Calculated properties

Cd₄MgSe₅ (space group No. 119), uniaxial strain ∥ [110]: +2%, transverse dimensions constant; vdW-DF-cx; calculated bandgap 0.88 eV
NbGe2Sb (space group R3m); PBEsol; volume per atom 20.1 Å³ per atom
Ge₁₁Pb (space group No. 156); r²SCAN; elastic stiffness c33 151.1 GPa; elastic stiffness c44 35.34 GPa; VRH Poisson's ratio 0.221; polycrystalline longitudinal sound velocity 4.608 km s⁻¹; transverse acoustic velocity v_T in polycrystalline form 2.758 km s⁻¹; elastic-constant Debye temperature T_D 314.1 K
CuGaO2 (space group R3m); HSE06; calculated bandgap 0.00 eV [expt.: CuGaO2 (delafossite): optical gap 3.6 eV (direct absorption edge)]
S₇SeZn₈ (space group No. 156); PBEsol; directional harmonic mean hole mass ⟨1/m_h*⟩⁻¹ 0.419 m₀
Fe₁₀HoSi₂ (space group No. 71); PBE; formation energy -0.25 eV per atom
BaCd₂P₂ (space group No. 164), +1.6% biaxial strain parallel to (0001), zero out-of-plane strain; PBE (remark: without LO-TO splitting); ω_max(Γ) 237 cm⁻¹ [expt.: unstrained BaCd2P2 (P-3m1): highest zone-centre phonon 262 cm⁻¹ (powder, Raman)]
BrCl₂K₃ (space group No. 139), ε_[110] = +1%, uniaxial; PBEsol (remark: without LO-TO splitting); ω_max(Γ) 145 cm⁻¹